Calculated properties

## L12 Al₃Lu
PBEsol results
lattice parameter a: 4.1444 Å
experiment: a = 4.19 Å

## adsorbed cyclo[CH₂CH₂CHCHCH] on the Ni-terminated δ-Ni₂Si(100) surface (axes b < a < c)
rev-vdW-DF2 results
net QTAIM charge on the adsorbate: -0.15 e
adsorbate-induced work function change, one adsorbate per 1.05 nm²: -0.68 eV
largest harmonic frequency of the adsorbed species: 3098 cm⁻¹

## zincblende GaP, P vacancy (V_P), ground-state configuration in each charge state
HSE06 results
remark: not checked against measurements
(+1/-1) charge transition level above the VBM at -1.5% hydrostatic volume change: 1.112 eV
(+1/-1) charge transition level above the VBM at +1.5% hydrostatic volume change: 1.231 eV
ε(+1/-1) − E_VBM at -2% (001) biaxial strain, lowest-energy orientation: 0.830 eV
ε(+1/-1) − E_VBM at +2% (001) biaxial strain, lowest-energy orientation: 1.054 eV
(+1/-1) charge transition level above the VBM at -1% strain under uniaxial stress along [110], most favorable defect orientation: 1.071 eV
(+1/-1) charge transition level above the VBM at +1% strain under uniaxial stress along [110], most favorable defect orientation: 1.150 eV

## NbPd₂ (space group No. 71)
RPBE results
lattice parameter a: 2.8734 Å
b: 3.9707 Å
c-axis lattice parameter: 8.5304 Å

## SiO₂ with an underlying Si₃N₄ layer, Si atom (bonded to 4 N at 1.69 to 2.03 Å; 2.9 Å from the defect's centre; 5.2 Å into the amorphous Si3N4 from the interface) at an N vacancy (charge +1; 5.8 Å into the amorphous Si3N4 from the interface) in a stack
PBEsol ΔSCF on HSE06 geometries results
remark: atoms' shifts narrowly missed their lab check; one small model of the interface; atoms move off their sites; the frozen core made Si's shifts 12% too large in test molecules
Si 2p chemical shift relative to the same atom in the absence of the defect: 0.53 eV
Si 2p initial-state shift referenced to the same atom without the defect: 0.66 eV
final-state (screening) contribution to the Si 2p binding energy shift relative to the same atom in the defect-free structure: -0.13 eV

## elementary step C₂H₆* → 2CH₃* on the Rh(211) surface
optB88-vdW//rev-vdW-DF2 results
remark: not checked against measurements
reaction energy with each species adsorbed separately: -0.16 eV

## polar orthorhombic (Pca21) ZrO2 with Si on 6.25% of the cation sites, with the dopants filling adjacent cation planes in turn, normal to the polar phase's c axis, stress-free, Zr30Si2O64 cell
r2SCAN results
remark: not checked against measurements
mean high-frequency relative permittivity: 4.90

## surface reaction Mo(CH₂CHCH₂)₂_ads → Mo(CH₂CHCH₂)(CH₂CHCH)_ads + H_ads on single-crystal Mo(110)
harmonic transition-state theory on rev-vdW-DF2 results
remark: this method missed its lab check on barriers
log10 kf(200 °C) in s⁻¹: 7.9
log10 kf(300 °C) in s⁻¹: 8.9
log10 kf(400 °C) in s⁻¹: 9.6
log10 kb (s⁻¹ per site, unit coverages) at 300 °C: 7.8

## the reaction MoH2(Cp)* → MoH2* + (Cp)* on Si-terminated tetragonal MoSi2(112)
optB88-vdW//rev-vdW-DF2 results
remark: this method puts whole depositions too far uphill; the surface itself rearranges
reaction energy with each species adsorbed separately: 0.56 eV

## freestanding Al₂O₃ thin film with (001) surfaces and 6 cation layers derived from the bulk θ structure (C2/m), indexed on a 11.8 × 2.9 × 5.6 Å cell, 2×1 cell, with 2 × (O replaced by 2 F) on each face per 34 Å² cell
r²SCAN+rVV10 results
remark: not checked against measurements
E_surf (mean of both faces, relative to the crystal and free HF and H2O at 0 K): -0.64 J m⁻²
energy relative to the bulk α (corundum, R-3c) phase and free HF and H2O at 0 K: -36.6 meV per cation
energy of the crystal that it was cut from relative to the bulk α (corundum, R-3c) phase: 76.9 meV per cation
total-energy change per oxygen atom of the bare film replaced by 2 F, with uptake of HF and release of H₂O (exothermic if negative): -3.590 eV
magnitude of the vacuum-level offset between the two faces: 0.00 eV
change in ionization potential relative to the bare film (from the bulk VBM, averaged over both surfaces): 2.00 eV

## θ-CuAl₂(001), Al-terminated: cyclo[CH₂CH₂CH₂CH₂CH₂CH₂CHCH]* → cyclo[CH₂CH₂CH₂CHCH₂CH₂CHCH]* + H*
rev-vdW-DF2 results
remark: not checked against measurements
reaction energy with each species adsorbed separately: 0.52 eV

## bare Ru(0001), tetrakis(tert-butoxo)hafnium adsorbed on a full inhibitor layer of butanethiol (bound by BuSH → C4H9S* + ½ H2; 5.7 per nm²), less one molecule per cell,, 1.57 nm² cell
r²SCAN+rVV10 results
remark: not checked against measurements
ΔE_ads for the molecularly adsorbed state (negative = stable): -0.83 eV